Computed values

Within r²SCAN, potassium substituting for strontium in WCa2SrN4 [Pmn21, no. 31] (1/4 substitution) is found to have a unit-cell parameter a of 7.886 Å, a b of 6.379 Å, a lattice parameter c of 5.637 Å, a ⟨d⟩ from the doped site to its 5 NNs of 2.831 Å and a relative change in mean atomic volume of 1.203 %. Within r²SCAN, a neutral iridium vacancy in SnRhIrHf [I-4m2, no. 119] (32-site supercell) (remark: doubtful: the average over energy may be far from the value at the Fermi level itself, and can even change the other way) is found to have a N(E) within ~0.4 eV of E_F of 0.295 states/eV per atom. Experimentally, SrSnO3 (Pnma) has a volume of 13.07 Å³/atom (diffraction). Within r²SCAN, orthorhombic strontium tin oxide [Pnma, no. 62] is found to have a cell volume per atom of 13 Å³ per atom. Within MACE-MPA-0 (machine-learned potential), Mn2Se3 [R-3, no. 148] is found to have an elastic tensor component C44 of 22.55 GPa, a highest Γ-point phonon frequency of the simulation cell of 217.3 cm⁻¹, a polycrystalline Poisson's ratio ν (Hill average) of 0.217, an aggregate compressional wave velocity V_P of 3.446 km/s, a transverse acoustic velocity v_T in polycrystalline form of 2.073 km/s and a Debye temperature from elastic constants of 247.8 K.